SevenNet-l3i5 (machine-learned potential) gives Ga2PtRhTi2 in P-6m2 ((0001) in-plane biaxial strain of +2.4%) a lowest optical-branch frequency at the BZ center (negative for an imaginary mode) of 38.38 cm-1.
As measured, Te2Ti (P-3m1) has a volume of 26.76 Å³/atom (diffraction). r2SCAN+rVV10+SOC predicts that Te2Ti in P63/mmc has an atomic volume of 27 Å^3/atom.
Experiment gives unstrained MgO3Si (R-3) a highest zone-centre phonon of 802 cm⁻¹ (powder, 293 K, Raman spectroscopy). DFT (r2SCAN) gives ilmenite-type MgO3Si (strained +6.75% in shear between [11-20] and [0001]) (remark: without LO-TO splitting) a maximum zone-center phonon frequency (no LO-TO splitting) of 836 cm-1.
hybrid DFT (HSE06) predicts that FeCuN in P4/nmm (remark: doubtful; without LO-TO splitting) has a maximum zone-center phonon frequency (no LO-TO splitting) of 545 cm-1.
DFT (r2SCAN) gives Bi2Ca3 in R-3 a lowest optical-branch frequency at the BZ center (negative for an imaginary mode) of 52.77 cm-1.
hybrid DFT (HSE06) predicts that C2HfSiTa2 in I4mm has a c33 of 319.2 GPa, a c44 of 87.28 GPa, a Poisson's ratio (Hill) of 0.249, a vL (polycrystal) of 5.617 km/s, a transverse elastic wave velocity in the polycrystal of 3.246 km/s and a Debye temperature derived from elastic moduli of 440.4 K.
DFT (r2SCAN) gives GeO4Ti in Cc an atomic volume of 20 Å^3/atom.
MACE-MPA-0 (machine-learned potential) gives AlLa2OSr in P4/mmm a lowest optical-branch frequency at the BZ center (negative for an imaginary mode) of 49.73 cm-1.
As measured, O4ScV (zircon, I41/amd) has a bulk modulus of 178 GPa (300 K, high-pressure powder XRD). DFT (r2SCAN) predicts that O4ScV in P2/c has a bulk modulus B0 of 164 GPa.
DFT (r2SCAN) gives CoNiSi2 in P4mm (at the lattice parameters of PtNiSi2) a total magnetic moment per atom of 0.2 μB/atom.
HSE12 predicts that β-Cu3Ti (uniaxially strained by -1.5% along [100]) has a lowest optical-branch frequency at the BZ center (negative for an imaginary mode) of 101.2 cm-1.
DFT (PBEsol) gives NSiTi2 in P63/mmc a bulk modulus B0 of 196 GPa.